Computed values

1. FeCoB2 [#31], uniaxial strain ε = -1.5% along [010]: DFT (PBEsol) lattice constant a 3.005 Å, lattice constant b 5.137 Å, lattice constant c 3.938 Å, density 7.452 g/cm³, mean distance to the nearest neighbour 1.953 Å, shortest distance from Fe to its first shell of neighbours 2.098 Å
2. GaPO4 [I-4]: PBE+D3(BJ)-ATM (remark: without LO-TO splitting) highest zone-center phonon 1015 cm-1
3. ZnSe [#186], at the lattice parameters of ZnS: PBE0@PBE computed band gap 3.7 eV [measured: unstrained ZnSe (wurtzite, P63mc): band gap = 2.79 eV (300 K, direct, light polarized normal to c, photoconductivity)]
4. Sc2ZnSn [#123]: DFT (PBEsol) formation energy -0.5 eV/atom
5. Li4Mg2PbSn [R-3m], +3% uniaxial strain along [0001]: DFT (PBE) density of states within about 0.2 eV of the Fermi level 0.240 states/eV per atom, energy relative to the unstrained cell 4.171 meV/atom, uniaxial stress, positive in tension 2.331 GPa
6. Sc4AlGaN6 [#12], +0.8% biaxial strain parallel to (001): PET-OMat-S (machine-learned potential) volume 11 Å³/atom
7. MgSnN2 [#160], at the lattice parameters of MgGeN2: DFT (PBE) computed smallest direct gap 0.159 eV [measured: unstrained MgSnN2 (alloy, Fm-3m): band gap = 2.3 eV]
8. LiAuF6 [#148], +0.8% biaxial strain parallel to (0001): HSE06@PBE computed band gap 4.4 eV
9. D03 Fe3Ge: DFT (PBEsol) magnetic moment 1.4 μB/atom [measured: saturation moment per atom = 1.323 μB (saturation magnetisation)]
10. Sn2BiNbO6, free-standing 2D crystal, biaxial in-plane strain ε = +1.6%: HSE06 hybrid DFT ionization potential 6.1 eV
11. SnSc2Te4 [#166]: DFT-LDA lowest optical phonon at the zone centre (negative if imaginary) 43.55 cm⁻¹
12. Al2Sc2InGa2N7 [#44]: HSE06 hybrid DFT computed smallest direct gap 2.746 eV
13. Sr2CaGa3Si3H3 [R3]: DFT (PBEsol) bulk modulus 57 GPa
14. Al4P3As [Cm]: r2SCAN+D3(BJ) (remark: without LO-TO splitting) highest zone-center phonon 442 cm-1
15. CoAl3 [#123], uniaxial strain ε = -1.2% along [100]: WC density of states within about 0.2 eV of the Fermi level 0.440 states/eV per atom, mean Fermi velocity 5.843 10⁵ m/s
16. rhombohedral Al4C3 [R-3m], +3% uniaxial strain along [0001]: MACE-MPA-0 (machine-learned potential) energy relative to the unstrained cell 8.241 meV/atom, uniaxial stress, positive in tension 7.251 GPa
17. AuInCl4 [#12]: HSE06 hybrid DFT computed smallest direct gap 2.187 eV
18. In2Sb2Se3Te3 [#8]: PBE+D3(BJ) volume 28 Å³/atom
19. ordered Sn0.625Si0.375 [#1], -2.4% biaxial strain parallel to (001): DFT (PBEsol) longest distance from Sn to its first shell of neighbours 3.053 Å, strain normal to the (001) plane 2.182 %
20. CsSnBr3 [#221], at the lattice parameters of CsSnI3: PBE+SOC shear modulus (Hill average) 5.17 GPa, Young's modulus (Hill average) 12.33 GPa, elastic constant C11 15.04 GPa, elastic constant C12 2.47 GPa, elastic constant C44 4.54 GPa
21. Nb2WMoS8 [#156]: DFT-LDA (remark: doubtful) density of states within about 0.4 eV of the Fermi level 0.352 states/eV per atom
22. Ba3Ru2O7 [#139]: MACE-MPA-0 (machine-learned potential) elastic constant C44 47.27 GPa
23. In2GaP3 [#8]: GW (G0W0 from PBEsol) computed band gap 1.5 eV
24. Cd6Se5Te [R3], +2% uniaxial strain along [0001]: PET-OMAD-S (machine-learned potential) volume 29 Å³/atom